Simulation summary

Task: estimate the r²SCAN result for rhombohedral IrBi6O12 (space group R-3, no. 148).
Answer: formation energy -1.2 eV/atom

Q: What does r²SCAN give for orthorhombic Nb2MgO6 (space group P212121, no. 19) (nonmagnetic calculation)?
A: The computed least direct gap is 3.63 eV.
Experimentally, Nb2MgO6 (Pbcn) has an optical gap of 4.2 eV (single crystal, 15 K, optical absorption edge).

Task: estimate the r²SCAN result for monoclinic Mo2Nb2SrK3O12 (space group C2/c, no. 15).
Answer: shear modulus 119 GPa and Young's modulus 297 GPa

Task: estimate the r²SCAN result for kotulskite (PdTe) (space group P63/mmc, no. 194).
Answer: logarithmic mean energy of the phonons that couple in r2SCAN 9.4 meV, London penetration depth without defects in r2SCAN 46 nm, coherence length without defects in r2SCAN 112 nm, spread of the superconducting gap over the Fermi surface in r2SCAN 37 % and product of λ and the phonons' mean square energy in r2SCAN 97 meV²

Task: estimate the r2SCAN+rVV10 result for triclinic MoYSbO7 (space group P-1, no. 2).
Answer: formation energy -2.4 eV/atom

Q: What does r²SCAN give for MgAl2Se4 (space group I-4)?
A: The energy to give off solid Se is 1.74 eV per Se atom and the mass that the first step gives off as Se is 60.1 %.

Q: What does r2SCAN+DMFT at 600 K with a fixed double counting, paramagnetic give for MnFe5 (space group P6/mmm) (double counting: fixed, bands: r2scan, kelvin: 600)?
A: The paramagnet's gap by DMFT is 0.0 eV, the paramagnet's largest lasting local moment along one axis by DMFT is 3.89 μB and the largest instantaneous local moment along one axis by DMFT is 3.99 μB.

Task: estimate the r2SCAN+rVV10 result for Ni2MnTe6 (space group P-31m).
Answer: density 7.24 g/cm³, energy above competing phases 36 meV/atom, cohesive energy 3.41 eV/atom and states at Fermi level 0.38 per eV per atom

Q: What does HSE06 give for monoclinic MgB12H9 (space group Cm, no. 8)?
A: The computed least direct gap is 3.65 eV.

Q: What does r²SCAN give for monoclinic RuPdO2 (space group P21/m, no. 11)?
A: The computed band gap is 0.0 eV.

Q: What does r²SCAN give for Mo4Co4Si7 (space group I4/mmm)?
A: The bulk modulus is 239 GPa.

Task: estimate the r²SCAN result for a (110)-oriented epsilon-FeSi-type NiSi surface (nonmagnetic calculation).
Answer: surface energy 1.0 J/m2

Task: estimate the r²SCAN result for orthorhombic MnAg2BaO6 (space group Pnma, no. 62).
Answer: formation energy -1.3 eV/atom

Task: estimate the r2SCAN+U result for hexagonal TiZn4O5 (space group P63/mmc, no. 194).
Answer: magnetic moment 0.0 μB/atom

Q: What does r²SCAN give for hexagonal Zr3CsF13 (space group P63mc, no. 186)?
A: The density is 4.15 g/cm³, the energy above competing phases is 26 meV/atom and the cohesive energy is 5.65 eV/atom.

Q: What does HSE06 give for orthorhombic TlRbI2Br2 (space group Pnma, no. 62)?
A: The computed band gap is 2.6 eV.

Q: What does HSE06 give for rhombohedral Fe2Cs3Br9 (space group R-3c, no. 167)?
A: The computed least direct gap is 2.73 eV.

Q: What does r2SCAN+U give for tetragonal PdCoSr2O4 (space group P4/mmm, no. 123)?
A: The volume is 17 Å³/atom.

Task: estimate the r²SCAN result for monoclinic W3Mn11N14 (space group C2, no. 5).
Answer: volume 12 Å³/atom

Q: What does r2SCAN+rVV10 give for orthorhombic Bi3Sn2Ag (space group Imm2, no. 44)?
A: The volume is 37 Å³/atom.

Task: estimate the Slack's formula on r2SCAN's elastic constants result for hexagonal LiBC (space group P63/mmc, no. 194).
Answer: lattice thermal conductivity at 300 K by Slack's formula 86.3 W/(m K)

Q: What does r²SCAN give for Ce4Os3 (space group C2/m)?
A: The volume is 22 Å³/atom.

Q: What does r²SCAN give for Cu2RhO2F (space group Pnma)?
A: The formation energy is -0.9 eV/atom.

Q: What does r2SCAN+rVV10 give for orthorhombic VNbS4 (space group Pmma, no. 51)?
A: The shear modulus is 28 GPa and the Young's modulus is 71 GPa.

Task: estimate the r2SCAN+U result for orthorhombic SnFeNiAgO5 (space group Pca21, no. 29).
Answer: shear modulus 41 GPa and Young's modulus 114 GPa

Task: estimate the r2SCAN+rVV10 result for monoclinic CrAlGeSe5 (space group P21/c, no. 14).
Answer: largest atomic moment 2.95 μB, magnetisation 0.00 T and lead of parallel spins over the best other order -3 meV per magnetic atom

Task: estimate the r2SCAN+U result for BaFe2TiO6 (space group Cm).
Answer: formation energy -2.5 eV/atom

Task: estimate the r2SCAN+U result for monoclinic V3CrO8 (space group C2, no. 5).
Answer: density 4.54 g/cm³ and energy above competing phases 15 meV/atom

Task: estimate the r²SCAN result for SnGe (space group Pnnm).
Answer: density 5.52 g/cm³, energy above competing phases 30 meV/atom, cohesive energy 3.54 eV/atom and states at Fermi level 0.01 per eV per atom

Q: What does r2SCAN+U give for triclinic MoCoF5 (space group P-1, no. 2)?
A: The largest atomic moment is 2.56 μB, the magnetisation is 0.00 T and the lead of parallel spins over the best other order is -36.1 meV per magnetic atom.

Q: What does r²SCAN give for cubic FeTi20Hf6C27 (space group Fm-3m, no. 225)?
A: The magnetic moment is 0.0 μB/atom.

Q: What does r²SCAN give for monoclinic RuZrCu2O6 (space group P21, no. 4)?
A: The volume is 11 Å³/atom.